## tetragonal Ni2BaSb2 (I4/mmm), wavelength: 633, thickness: 10
PBEsol, for the best-conducting or the mean polarisation results
remark: above a zero of ε1 at 0.96 eV that is too damped to count
energy ħω_pl of the lowest plasma resonance (highest-conductivity or mean polarisation): 11.97 eV

## monoclinic GaNaS2 (C2/c)
r2SCAN results
net magnetic moment μ: 0.0 Bohr magnetons per atom

## tetragonal lithium aluminum selenide (LiAlSe2) (I-42d)
time-dependent r2SCAN results
main peak position of the TDDFT energy-loss function: 16.4 eV

## orthorhombic indium monoselenide (InSe) (Pnnm)
r2SCAN+rVV10 results
net magnetic moment μ: 0.0 Bohr magnetons per atom

## La3ThAs4 (Pm-3m)
r2SCAN results
net magnetic moment μ: 0.0 Bohr magnetons per atom

## orthorhombic rhodium silicide, wavelength: 800, thickness: 10
PBEsol, from the optical spectrum results
Drude plasma energy ħω_p: 2.33 eV
measured: RhSi (P213): plasma energy = 1.39 eV (Drude fit to the optical conductivity from reflectivity)

## hexagonal Zr5Sb3As (P6_3/mcm)
r2SCAN results
net magnetic moment μ: 0.0 Bohr magnetons per atom

## monoclinic Ti2O4·3H2O (C2)
r2SCAN+rVV10 results
net magnetic moment μ: 0.0 Bohr magnetons per atom

## tetragonal CuZrSi (I4/mmm)
PBEsol results
electron-phonon resistivity at 300 K: 13 uOhm cm

## Ti2Te3Se3O16 (R-3)
HSE06 results
calculated bandgap energy: 4.0 eV

## orthorhombic Sr2Si (Pnma)
r2SCAN+rVV10, averaged at 300 K results
direction-averaged hole mass: 0.70 m0

## rhombohedral PtPd2Te4 (R-3m)
vdW-DF-cx results
cell volume per atom: 23 Å³/atom

## cubic AuSr2As (Fm-3m)
r2SCAN results
calculated density: 6.74 g/cc
decomposition energy ΔEd (compound minus competing phases): 41 meV atom⁻¹
atomization energy per atom: 3.58 eV/atom

## WAl3B8 (Cmmm)
r2SCAN results
cell volume per atom: 9 Å³/atom

## orthorhombic LiHCl2 (Fdd2)
r2SCAN results
cell volume per atom: 20 Å³/atom

## trigonal Y2CF2 (P-3m1)
r2SCAN+rVV10 results
net magnetic moment μ: 0.0 Bohr magnetons per atom